DFT-r2SCAN predicts that rhombohedral YScS2 (R-3m, No. 166) has a reflectance at a wavelength of 450 nm of 34 %, a reflectance at a wavelength of 550 nm of 70 %, a reflectance at a wavelength of 633 nm of 82 % and a reflectance at a wavelength of 650 nm of 83 %.
Experiment gives RhUS3 (Pnma) a volume of 18.34 Å³/atom (diffraction). DFT-r2SCAN predicts that orthorhombic RhUS3 (Pnma, No. 62) has an average volume per atom of 19 Å^3/atom.
DFT-r2SCAN predicts that rhombohedral Mg3ZrCu4 (R-3m, No. 166) has a reflectance at a wavelength of 450 nm of 59 %, a reflectance at a wavelength of 550 nm of 60 %, a reflectance at a wavelength of 633 nm of 60 % and a reflectance at a wavelength of 650 nm of 61 %.
r2SCAN+rVV10 gives monoclinic C4H8CuN4O8 (C2/c, No. 15) a per-atom electron population of the occupied N(2p) states of 2.5, a centre of gravity of the occupied N 2p states with respect to the top of the valence band of -6.33 eV, a per-atom electron population of the occupied H(1s) states of 0.5 and a centre of gravity of the occupied H 1s states with respect to the top of the valence band of -6.91 eV.
r2SCAN+rVV10 gives triclinic C14H14CuN2O6 (P-1, No. 2) an electric field gradient (EFG) V_zz at copper nuclei of -15.1 ×10²¹ V/m², a copper electric field gradient (EFG) asymmetry parameter of 0.14, a magnitude of C_Q(Cu) of 80.5 MHz and a Cu NQR frequency ν_NQR (highest line) of 40.4 MHz.
r2SCAN+rVV10 shifted to the HSE06 gap predicts that orthorhombic CuAsTe3 (Cmc2_1, No. 36) has a refractive index n_a at 589 nm of 4.85, a real part of the refractive index for E ∥ b at 589 nm of 5.08 and a refractive index along the c axis at 589 nm of 4.53.
r2SCAN+U+rVV10 predicts that rhombohedral CsZn2MnI8 (R-3, No. 148) has a resistivity–mean free path product along the worst axis of 169 ×10⁻¹⁶ Ω m² and a transport spin polarization P_t of 85 %.
DFT-r2SCAN predicts that Li2U3O7(PO4)2 (I41/amd) has a per-atom electron population of the occupied U(6d) states of 1.7, a centre of gravity of the occupied U 6d states with respect to the top of the valence band of -3.08 eV, a per-atom electron population of the occupied U(5f) states of 2.6, a centre of gravity of the occupied U 5f states with respect to the top of the valence band of -1.54 eV, a per-atom electron population of the occupied P(3p) states of 1.0 and a centre of gravity of the occupied P 3p states with respect to the top of the valence band of -5.04 eV.